* Yb3Ag2HgGe3 (No. 46): SevenNet-l3i5 (machine-learned potential) Voigt–Reuss–Hill shear modulus 24.48 GPa, isotropic Young's modulus in the Voigt–Reuss–Hill (VRH) scheme 64.27 GPa, highest Γ-point phonon frequency of the simulation cell 167.2 cm^-1, total-energy difference E − E(ordered Amm2) 3.802 meV/atom, Poisson's ratio (Voigt–Reuss–Hill average) 0.313, polycrystalline longitudinal sound velocity 3.047 km s⁻¹
* K7Ag5Sb4O16 (No. 3): r2SCAN mean distance between the K site and its first-shell neighbors 2.682 Å
* Sc2BiSbS6 (No. 8): rVV10 electron band mass 0.62 m_0
* C6H2Br2N2O (No. 19), P = 1 GPa: r2SCAN+D3(BJ)-ATM electron band mass 3.60 m_0
* Cu7Ru (No. 225): PBEsol calculated density 9.635 g/cm³, average distance from each atom to its closest neighbor 2.553 Å, lattice parameter a 7.220 Å, average nearest-neighbor distance at the 12-coordinate Ru site 2.553 Å
* Pd3Co (No. 194): LDA total magnetic moment per atom 0.8 μB per atom [lab value: Pd3Co (alloy, Fm-3m): saturation moment per atom = 0.85 μB (magnetic induction)]
* Zn3NbAu4 (No. 123): r2SCAN stiffness matrix element C33 169.8 GPa, stiffness matrix element C44 67.63 GPa, Poisson's ratio (Voigt–Reuss–Hill average) 0.374, polycrystalline longitudinal sound velocity 3.822 km s⁻¹, vt (polycrystal) 1.713 km s⁻¹, elastic Debye temperature θD 228.0 K
* SbSe2 (P-3m1): r2SCAN+D3(BJ) electronic density of states near the Fermi level (within about 0.2 eV) 0.532 states/eV per atom, mean Fermi velocity ⟨vF⟩ 4.743 10⁵ m/s, energy difference ΔE with respect to the C2/m phase 53.93 meV/atom
* RhNi7 (Fm-3m): PBEsol atomic volume 11 Å3/atom
* Sr2PtCd3Ga4 (P-4m2): HSE06 E_form -0.4 eV atom⁻¹
* TiPtNi2Ge2 (P4mm): r2SCAN E_form -0.5 eV atom⁻¹
* GaAl4N5 (No. 82), uniaxial strain ∥ [110]: +2%: DD-r2SCANH computed smallest valence-to-conduction band gap at the same k-point 5.606 eV